Crystal; Symmetry; System; Method; Remark; Result; measured
rutile iridium oxide; -; +2% uniaxial strain along [001]; DFT-PBEsol; -; volume 10.6 Å³ per atom; unstrained IrO2 (P42/mnm): volume 10.68 Å³/atom (diffraction)
cubic lead titanate; Pm-3m; started as Pmmm; PBE+U; -; "polycrystalline shear wave velocity 3.387 km s⁻¹; Debye temperature derived from elastic moduli 482.8 K"; PbTiO3 (P4mm): Debye temperature 337 K (polycrystal, calorimetric, specific heat)
orthorhombic lanthanum diantimonide; Cmce; -1.2% biaxial strain in the (001) plane; DFT-PBE; -; calculated band gap 0.00 eV; unstrained LaSb2 (Cmce): band gap 0 eV (a metal, no gap)
trigonal AlBP2; P3m1; -1% biaxial strain in the (0001) plane; SCAN; -; electron band mass 0.41 m_e; -
cubic barium stannate; -; -0.5% uniaxial strain along [111]; DFT-PBEsol; -; lowest ω_opt(Γ) (< 0 if imaginary) 124.5 cm^-1; -
Zr2WVSe8; -; 2D sheet; DFT-PBEsol; -; "average nearest-neighbor distance 2.554 Å; distance between the outermost atomic planes 3.310 Å; lattice parameter a 6.063 Å; lattice parameter b 7.010 Å; average nearest-neighbor distance at the 6-coordinate V site 2.525 Å"; -
monoclinic CrMoO6; P2_1/m; -1.5% biaxial strain in the (001) plane; AM05; -; calculated smallest direct gap 1.665 eV; -
rhombohedral ordered In0.5GaAl0.5O3; R3; -; MACE-MPA-0+D3(BJ) (machine-learned potential); without LO-TO splitting; highest phonon wavenumber at q = 0 (without LO–TO splitting) 670 cm^-1; -
zinc blende aluminum arsenide; -; -; B3PW91; -; calculated band gap 2.70 eV; band gap 2.13 eV (indirect)
monoclinic TiMn5O8; C2/m; -; PBE+U; -; heat of formation -2.32 eV per atom; -
orthorhombic ordered In0.6Ga0.4Sb0.6As0.4; Imm2; -; DFT-r2SCAN; doubtful: it includes the strain energy of another functional's geometry; heat of formation -0.27 eV per atom; -
orthorhombic W2MoSi6; C222; +1% biaxial strain in the (001) plane; DFT-PBE; -; "ΔE vs. the undeformed cell 3.245 meV atom⁻¹; average of the two in-plane principal stresses (tension taken as positive) 3.816 GPa"; -
cubic ordered ZnTe0.75S0.25; P-43m; -0.8% biaxial strain in the (001) plane; DFT-PBE; -; hole effective mass (harmonic mean over directions) 0.216 m_e; -
orthorhombic WVB2; Pmm2; -; PET-OMAD-S (machine-learned potential); "doubtful: it relaxed to a cell whose proportions differ from the given one's by over 8%; without LO-TO splitting"; highest phonon wavenumber at q = 0 (without LO–TO splitting) 990 cm^-1; -
orthorhombic ordered Ga0.5Al0.5P0.5Sb0.5; Pmm2; -; SevenNet-0 (machine-learned potential); -; "Voigt–Reuss–Hill shear modulus 21.64 GPa; VRH-averaged elastic modulus E 57.89 GPa; Poisson's ratio from the Hill-averaged bulk and shear moduli 0.338; Vickers hardness (empirical model) 3.267 GPa; longitudinal wave speed cL in a polycrystal 4.605 km s⁻¹; polycrystalline shear wave velocity 2.279 km s⁻¹"; -
6H-SiC; P63mc; started as P63mc (form 1); DFT (LDA); -; heat of formation -0.28 eV per atom; formation enthalpy -65.2 kJ/mol (6H, 298 K)
rhombohedral GaAlO3; R-3c; on the lattice of InAlO3; DFT-PBE; -; hole effective mass (harmonic mean over directions) 0.632 m_e; -
rock salt rubidium iodide; -; at 4.5 GPa; GW (G0W0 from PBE); -; calculated smallest direct gap 6.319 eV; RbI (rocksalt, Fm-3m) at ambient pressure: band gap 6.1 eV
tetragonal NaCuSe; P4/nmm; +2% uniaxial strain along [110], other dimensions held; DFT (LDA); doubtful: the gap is so narrow that the bands may be crossed or inverted; calculated smallest direct gap 0.098 eV; -
rhombohedral Li5F3Cl2; R-3m; -; LDA (VWN); -; calculated smallest direct gap 4.390 eV; -
monoclinic ordered Sn0.5Ge1.5SiN4; Pm; -; PET-MAD-S 1.6 (machine-learned potential); -; K0 187 GPa; -
monoclinic Ga4N3F3; C2; -; PET-MAD-S 1.6 (machine-learned potential); -; K0 149 GPa; -
tetragonal NbSi4C5; I-4m2; +1% uniaxial strain along [001], other dimensions held; DFT-PBE; -; "average nearest-neighbor distance 1.930 Å; minimum distance from Nb to its nearest neighbors 2.094 Å; longest Nb–neighbour distance in the first coordination sphere 2.094 Å"; -
monoclinic Al2GeSiO7; Cm; -; MACE-MPA-0 (machine-learned potential); -; K0 161 GPa; -
monoclinic ordered Sc0.6Ga0.4N; C2/m; -; DFT-PBE; -; electron band mass 0.49 m_e; -
orthorhombic ordered TiSi0.5Ge0.5; Pmma; +2% biaxial strain in the (010) plane; WC; -; density of states within about 0.2 eV of the Fermi energy 0.552 states/eV per atom; -
orthorhombic Cd3SeTe2; Imm2; -; DFT (LDA); -; volume 31.5 Å³ per atom; -
Al4TeSeS2; Pm; -; DFT (LDA); -; lowest ω_opt(Γ) (< 0 if imaginary) 55.02 cm^-1; -
NbTi3O8; P2/m; -; revPBE; -; volume 11.2 Å³ per atom; -
orthorhombic Si4C3Ge; Amm2; -; DFT-PBEsol; -; volume 12.6 Å³ per atom; -
monoclinic Nb2VN3; Cm; +1% uniaxial strain along [001]; DFT-PBE; -; "lattice parameter a 7.523 Å; lattice parameter b 2.899 Å; cell length c 5.801 Å; ρ_calc 7.502 g/cm³; average nearest-neighbor distance 2.161 Å; minimum distance from V to its nearest neighbors 2.151 Å"; -
trigonal Ga3P2As; P3m1; -; DFT-PBE; -; K0 71 GPa; -